Computed values

Sc5Si2Te2, (001)-cut slab, about 11 Å thick (on the ordered crystal's own axes); HSE; density of states within about 0.2 eV of the Fermi energy: 0.628 states/eV per atom
Na2PbMnBr6 (space group #146), neutral Na vacancy (V_Na) (site 2 of 2), 30-atom cell; HSE; computed widest gap in the density of states around EF: 3.482 eV; computed energy separation between the highest filled and lowest empty states: 0.000 eV; total spin moment ms of the cell: 14 μ_B; largest on-site spin moment: 4.562 μ_B
CuAg3Sb4S8 (space group #6); PET-MAD-S 1.6 (machine-learned potential); B0: 36 GPa
PdTl2Br4Cl2 (space group I4/mmm); r²SCAN; E_f: -0.8 eV per atom
TiAl3-type Pd3In (space group I4/mmm), Fe substituting for Pd (site 2 of 2), 1 in 24; GGA-PBEsol; density of states within about 0.4 eV of the Fermi energy: 0.549 states/eV per atom; spin polarisation in the vicinity of the Fermi level: -19.10 %; total spin moment ms of the cell: 3.468 μ_B; largest on-site spin moment: 2.997 μ_B
B2 TiZn, neutral Ti-on-Zn antisite defect (Ti_Zn), 32-atom cell; HSE (remark: doubtful: the moment doesn't fit the electron count, so bands are partly filled on this k-mesh); computed energy separation between the highest filled and lowest empty states: 0.000 eV; total spin moment ms of the cell: 1.25 μ_B; largest on-site spin moment: 1.507 μ_B
NiSe2 (space group P-3m1); r²SCAN+D3(BJ); volume: 18 Å³ per atom [measured: NiSe2 (Pa-3): volume 17.65 Å³/atom (diffraction)]
HfTi3Si2C6 (space group #156), neutral Si-on-Ti antisite defect (Si_Ti) (site 3 of 3), 48-atom cell, from the pure elements; r²SCAN; ΔEf: 0.7 eV
Mg2InAl3O8 (space group #12), neutral O vacancy (V_O) (next to 1 Al), 28-atom cell, from the pure elements; GGA-PBEsol; ΔEf: 5.2 eV
Cs2NbCl4I2 (space group I4/mmm), (100) surface, 11.6 Å film; optB88-vdW (remark: doubtful); E_vac − EF: 4.5 eV
La2CuPd5Ni4 (space group Cmmm); r²SCAN; E_f: -0.4 eV per atom
Al3InAsSb3 (space group #8); MACE-MPA-0 (machine-learned potential); volume: 29 Å³ per atom
AgZnPS4(100) slab (space group #82), 8.5 Å film; HSE; computed smallest valence-to-conduction band gap at the same k-point: 3.577 eV [measured: bulk AgZnPS4 (Pna21): optical gap 2.76 eV (at an unstated temperature)]
CaCuBi(100) slab (space group #129), 11.3 Å film; r²SCAN; computed electronic band gap: 0.0 eV
In4GaP2As3 (space group C2); GGA-PBEsol (remark: without LO-TO splitting); highest optical phonon frequency at Γ: 339 1/cm
Nb5CrMn4(101) slab (space group #123), 11.9 Å film; HSEsol (remark: doubtful: it includes the strain energy of another functional's geometry); surface energy σ: 1.9 J/m2